Calculated properties

As measured, Ga5 Pd1 (I4/mcm) has a volume of 17.33 Å³/atom (diffraction). At the r²SCAN level, tetragonal Ga5 Pd1 [I4/mcm, #140] shows a volume of 17.1 Å³/atom.

At the r²SCAN level, tetragonal Ac1 Ga1 Si1 [I4$_1$md, #109] shows an energy above competing phases of -28 meV/atom and a states at Fermi level of 0.28 per eV per atom.

In the lab, Hf2S (P63/mmc) shows a density of 11 g/cm³ (x-ray). According to r²SCAN, Hf2S [P63/mmc] has a density of 11.11 g/cm³, an energy above competing phases of -44 meV/atom, a cohesive energy of 6.40 eV/atom and a states at Fermi level of 0.37 per eV per atom.

At the r²SCAN level, hexagonal Rh1 Tb1 Tl1 [P$\bar{6}$2m, #189] shows a density of 11.97 g/cm³, an energy above competing phases of -20 meV/atom and a states at Fermi level of 0.57 per eV per atom.